DFT results

| crystal | space group | functional | result | experiment |
|---|---|---|---|---|
| Hf2PdCu3 | P4mm | r²SCAN | imaginary part of the interband dielectric function at 0.5 eV 37; imaginary part of the interband dielectric function at 0.75 eV 23; imaginary part of the interband dielectric function at 1 eV 22; imaginary part of the interband dielectric function at 1.25 eV 15; imaginary part of the interband dielectric function at 1.5 eV 17; imaginary part of the interband dielectric function at 2 eV 18 | - |
| Sc3Ir4Ga | #166 | r²SCAN | Ga 4p orbital occupancy per atom 2.4; band center ε_4p − E_F of occupied Ga states -4.17 eV | - |
| La2YScP4 | #10 | r²SCAN | optical dielectric constant (real part, 633 nm) 8.2; ε″(633 nm) 9.3 | - |
| Ba2MnSi2O7 | #136 | HSE06 | magnitude of the largest Mn magnetic moment within atomic spheres 4.11 μB | Ba2MnSi2O7 (P-421m): ordered moment = 4.1 μB (powder, for Mn, neutron diffraction at 0.53 TN) |